DFT results

With r²SCAN+U+rVV10, we obtain for rhombohedral SrMn2O4 (strontium manganese oxide) [#166] (remark: the magnetic order is undecided) a highest magnetic moment on any atom of 3.12 Bohr magnetons and a magnetization of 0.00 T.
With r2SCAN, we obtain for hexagonal MgFe3Ni3P4 (magnesium iron nickel phosphide) [#187] a highest magnetic moment on any atom of 2.14 Bohr magnetons, a magnetization of 0.00 T, an absolute spin polarisation at the Fermi level of 0.0 % and a lowest energy among non-FM spin configurations, referenced to FM of -34 meV per magnetic atom.
Calculations on rhombohedral Ta6Co7 intermetallic [#166] with PBE yield a highest magnetic moment on any atom of 0.54 Bohr magnetons, a magnetization of 0.00 T, an absolute spin polarisation at the Fermi level of 0.0 % and a lowest energy among non-FM spin configurations, referenced to FM of -2 meV per magnetic atom.
In the lab, U2N2Se (P-3m1) shows an ordered moment of 2.3 μB (for U, 4 K, neutron diffraction). Calculations on U2N2Se [P-3m1] with r2SCAN yield a highest magnetic moment on any atom of 1.55 Bohr magnetons, a magnetization of 0.00 T, an absolute spin polarisation at the Fermi level of 0.0 % and a lowest energy among non-FM spin configurations, referenced to FM of -12 meV per magnetic atom.
With r2SCAN, we obtain for Co3Pd [P63/mmc] a highest magnetic moment on any atom of 2.05 Bohr magnetons, a magnetization of 1.46 T, an absolute spin polarisation at the Fermi level of 38 % and a lowest energy among non-FM spin configurations, referenced to FM of 95 meV per magnetic atom.
Calculations on orthorhombic RbFe2Se3 (rubidium iron selenide) [#63] with r2SCAN yield a highest magnetic moment on any atom of 3.21 Bohr magnetons, a magnetization of 0.00 T and a lowest energy among non-FM spin configurations, referenced to FM of -458 meV per magnetic atom.
Calculations on PbCuIO6 [P312] with r2SCAN yield a highest magnetic moment on any atom of 0.99 Bohr magnetons, a magnetization of 0.00 T and a lowest energy among non-FM spin configurations, referenced to FM of -12 meV per magnetic atom.
Calculations on tetragonal Ru2TiSb (ruthenium titanium antimonide) [#139] with r2SCAN yield a highest magnetic moment on any atom of 0.47 Bohr magnetons, a magnetization of 0.19 T, an absolute spin polarisation at the Fermi level of 89 % and a lowest energy among non-FM spin configurations, referenced to FM of 2 meV per magnetic atom.
Calculations on NiHf2S4 [C2/m] with r2SCAN yield a highest magnetic moment on any atom of 0.62 Bohr magnetons, a magnetization of 0.00 T, an absolute spin polarisation at the Fermi level of 0.0 % and a lowest energy among non-FM spin configurations, referenced to FM of -15 meV per magnetic atom.
With r²SCAN+U, we obtain for Co6Fe3Ge3O16 [Cm] (remark: the magnetic order is undecided) a highest magnetic moment on any atom of 3.92 Bohr magnetons, a magnetization of 1.03 T and a lowest energy among non-FM spin configurations, referenced to FM of -27 meV per magnetic atom.
With r²SCAN+U, we obtain for monoclinic LiPb2FeO4 (lithium lead iron oxide) [#5] a highest magnetic moment on any atom of 3.74 Bohr magnetons, a magnetization of 0.00 T and a lowest energy among non-FM spin configurations, referenced to FM of -7 meV per magnetic atom.
With r2SCAN, we obtain for calcite-type chromium(III) borate a highest magnetic moment on any atom of 2.43 Bohr magnetons, a magnetization of 0.00 T and a lowest energy among non-FM spin configurations, referenced to FM of 0.0 meV per magnetic atom.